Formula; Space group; System; Method; Remark; Result; lab value
Ag₃NbSe₃Te; R3m; -; GGA-PBEsol; without LO-TO splitting; top zone-centre optical mode 283 cm-1; -
Cd₂O₆PSb; Cmcm; -; r²SCAN; -; "density ρ 5.432 g cm⁻³; mean distance to the closest neighbouring atom 1.828 Å; unit-cell edge length a 8.588 Å; length of lattice vector b 12.54 Å; unit-cell parameter c 5.379 Å; mean Cd-site bond distance (CN = 5) 2.257 Å"; -
PbCoS2; P4/nmm; spins ferromagnetic; GGA-PBEsol; -; "electronic density of states near the Fermi level (within about 0.4 eV) 0.594 states/eV per atom; spin polarisation near the Fermi level -3.21 %"; -
Ag2S3; R-3m; -; r²SCAN+D3(BJ); -; electronic density of states near the Fermi level (within about 0.2 eV) 0.452 states/eV per atom; -
CuTi2Sb3; P-4m2; -; r²SCAN; -; "density ρ 7.348 g cm⁻³; mean distance to the closest neighbouring atom 2.781 Å; unit-cell edge length a 3.790 Å; unit-cell parameter c 8.252 Å; mean Ti-site bond distance (CN = 9) 2.872 Å"; a = 3.924, c = 8.645 Å (diffraction)
Ag₃Sn; P6₃/mmc; +1.6% biaxial strain in (10-10), no Poisson relaxation; GGA-PBEsol; -; "E(ε) − E(0) 6.029 meV per atom; average in-plane normal stress (+ tensile, − compressive) 3.169 GPa"; -
Co₂PdPt; P4/mmm; magnetic moments reversed on every other (100) plane; HSE; -; computed electronic band gap 0.00 eV; -
Ga₂SSe₂; P-3m1; -; TM; -; electronic density of states near the Fermi level (within about 0.2 eV) 0.243 states/eV per atom; -